compound	space group	system	theory	remark	result	measured
tetragonal LaTiO2S	P4/mmm	-	SevenNet-0 (machine-learned potential)	-	elastic constant C44 25.28 GPa; Hill-averaged Poisson ratio 0.332; polycrystalline longitudinal sound velocity 6.276 km s⁻¹; polycrystalline transverse sound velocity 3.144 km s⁻¹; Debye temperature from elastic wave velocities 423.4 K	-
orthorhombic Mn3AuZn2	Cmmm	-	GGA-PBE	doubtful: it includes the strain energy of another functional's geometry	E_form 0.05 eV atom⁻¹	-
cubic caesium iodide (CsI)	Fm-3m	(001)-plane biaxial strain: -1.5%	GGA-PBE	without LO-TO splitting	highest Γ-point phonon frequency 61 1/cm	unstrained CsI (Pm-3m): highest zone-centre phonon = 63.7 cm⁻¹ (give or take 1.7)
orthorhombic Ag3CuCo2Sn2	Amm2	-3% strain applied along the [100] axis	GGA-PBEsol	-	V/N 15.4 A^3/atom	-